Formula, Space group, System, lab value, Functional, Remark, Result
HfUN₂, P4/mmm, -, -, HISS, -, DOS near E_F (about ±0.4 eV) 0.495 states/eV per atom; mixing enthalpy with respect to Fm3̄m UN and Fm3̄m HfN 188.1 meV atom⁻¹
SrAs, Immm, "(100) surface, 13.7 Å film", -, r2SCAN+D3(BJ), -, calculated smallest valence-to-conduction band gap at the same k-point 0.712 eV
Ta₃V₇Ge₆, P6̄2m, "In_Ge center (next to 2 Ge, 2 Ta and 7 V), 1 in 12", -, PET-OMat-S (machine-learned potential), -, ΔE_sub 1.8 eV
K₂AgVSe₄, Fddd, -, "a = 5.972, b = 13.302, c = 23.099 Å (diffraction, on the paper's own axes)", r²SCAN, -, lattice parameter along the a axis 5.986 Å; b lattice parameter 13.45 Å; unit-cell edge length c 23.17 Å; crystal density 3.938 g cm⁻³; avg. NN distance r_NN 2.613 Å; smallest interatomic separation 2.303 Å
(1 1 0) MgLaCuZn surface, F4̄3m, 7.3 Å film, -, HISS, doubtful: it includes the strain energy of another functional's geometry, surface energy 1.0 J/m²
(0 0 1) Fe₁₃Si₂ surface, C2/m, 14.0 Å film, -, GGA-PBEsol, -, avg. NN distance r_NN 2.387 Å; geometric slab thickness excluding atomic radii 12.75 Å; smallest interatomic separation 2.362 Å
RbHg₂AlTe₄, I222, -, -, vdW-DF2, -, atomic volume 42 Å3/atom
PdTl₂Cl₆, Fm3̄m, -, -, PET-MAD-S 1.6 (machine-learned potential), -, formation enthalpy -0.9 eV per atom